MoSn2 (P6222, #180) ((0001) in-plane biaxial strain of -1.6%) was studied in PBEsol (remark: without LO-TO splitting), where its highest optical phonon frequency at Γ equals 219 cm⁻¹.
magnesium germanium diarsenide (P3m1, #156) was studied in PBEsol, where its average volume per atom equals 25.1 Å^3/atom.
Within PBEsol, cubic potassium zinc trifluoride is found to have an average volume per atom of 13.3 Å^3/atom. In experiments on KZnF3 (Pm-3m), the volume is 13.29 Å³/atom (diffraction).
cubic BaSnO3 (Pm-3m) (started as Pm-3m) was studied in PBEsol (remark: without LO-TO splitting), where its highest optical phonon frequency at Γ equals 605 cm⁻¹. Measurements on BaSnO3 (Pm-3m) find a highest zone-centre phonon of 723 cm⁻¹ (cubic perovskite, single crystal, LO3 mode, flux-grown, far-IR spectroscopy).
Within PBEsol, YVAs2 (P4/mmm, #123) is found to have a unit cell dimension a of 3.863 Å, a lattice parameter c of 5.431 Å, a ρ_calc of 5.937 g/cc, a mean nearest-neighbour distance of 2.716 Å, a minimum first-shell coordination distance d_min of Y of 2.716 Å and a d_max from Y to its first coordination shell of 2.731 Å.
BiSbS3 (C2) was studied in PBEsol, where its average volume per atom equals 24.4 Å^3/atom.
Within PBE, Ir2TlPb2 (P-3m1) (+2.4% uniaxial strain along [0001], other dimensions held) (remark: doubtful: it includes the strain energy of another functional's geometry) is found to have an elastic strain energy of -22.48 meV atom⁻¹.
Within r2SCAN+rVV10, W2TiGeSi5 (I4mm, #107) ((001) in-plane biaxial strain of +2%) is found to have a calculated energy band gap of 0.00 eV.